| crystal | symmetry | case | method | remark | result | experiment |
|---|---|---|---|---|---|---|
| Hg<sub>3</sub>Zn<sub>5</sub>S<sub>8</sub> | #156 | - | HSE06@PBE | - | computed E<sub>g</sub> (direct) 1.420 eV | - |
| LiMnPO4 | Pnma | - | DFT (PBEsol) | not the ground state | V/N 10.6 Å3/atom | volume = 10.81 Å³/atom (diffraction) |
| rock-salt KCl | Fm-3m | at 8 GPa | DFT (r2SCAN) | without LO-TO splitting | highest phonon wavenumber at q = 0 (without LO–TO splitting) 233 cm^-1 | KCl (Fm-3m) at ambient pressure: highest zone-centre phonon = 145.4 cm⁻¹ |
| kalsilite (KAlSiO<sub>4</sub>) | #173 | - | SCAN | - | V/N 14.3 Å3/atom | volume = 14.32 Å³/atom (diffraction) |